First-principles data

BaAg2Sn (No. 166); HSE06; frequency of the lowest Γ-point optical mode (negative values denote imaginary frequencies) 32.74 cm⁻¹
PoSe2 (No. 12); r²SCAN+D3(BJ) (remark: without LO-TO splitting); highest Γ-point phonon frequency 208 cm⁻¹
T′-phase La2CuO4, +3% biaxial strain in the (110) plane; PBEsol; V/N 15 Å^3/atom; vs experimental value: unstrained La2CuO4 (Cmce): volume = 13.58 Å³/atom (diffraction)
Hg4SSe3 (Pm); PET-MAD-S 1.6 (machine-learned potential); VRH shear modulus G 12.86 GPa; Hill-averaged Young's modulus 35.43 GPa; Γ-point frequency of the computational cell's topmost phonon branch 239.9 cm⁻¹; ν (Hill average) 0.377; speed of sound (longitudinal, polycrystalline) 2.910 km s⁻¹; polycrystalline transverse sound velocity 1.292 km s⁻¹
DyHBr2 (P63/mmc); r²SCAN+D3(BJ); magnetic moment 1.2 Bohr magnetons per atom
TiZn5 (No. 65); PET-MAD-S 1.6 (machine-learned potential); V/N 14 Å^3/atom
Li5Cu (P4/mmm); optB88-vdW (remark: doubtful: it relaxed to a cell whose proportions differ from the given one's by over 8%); V/N 18 Å^3/atom
Sr2MgAl2In (No. 8); r²SCAN+SOC (remark: doubtful: it includes the strain energy of another functional's geometry); enthalpy of formation -0.3 eV/atom
CsAuF5 (C2/m); r2SCAN; bulk modulus B0 21 GPa
IrPdCuGa (F-43m); PBEsol; V/N 13 Å^3/atom
Ga4Te3Se (P3m1), at 3 GPa; HSE06+D3(BJ); calculated lowest direct band-gap energy E_dir 1.027 eV
CaAg2SiSeS3 (No. 1); PBEsol; VRH shear modulus G 12.46 GPa; Hill-averaged Young's modulus 34.28 GPa; Γ-point frequency of the computational cell's topmost phonon branch 503.9 cm⁻¹; energy relative to the composition-weighted average of CaAg2SiSe4 and CaAg2SiS4 in their I222 forms 2.802 meV/atom; ν (Hill average) 0.376; speed of sound (longitudinal, polycrystalline) 3.730 km s⁻¹
AuCd-type NbPt, +0.8% uniaxial strain along [001]; SG4; V/N 16 Å^3/atom
Ti3SeS5 (No. 157); RPA@r²SCAN; enthalpy of formation -1.4 eV/atom
CdTlAs3O6 (No. 146); SevenNet-0 (machine-learned potential) (remark: without LO-TO splitting); highest Γ-point phonon frequency 774 cm⁻¹
Zr2Sn (No. 139); HSE06; electronic DOS in a window of about ±0.2 eV centered on the Fermi energy 0.371 states/eV per atom; average band velocity magnitude at EF 3.428 10⁵ m/s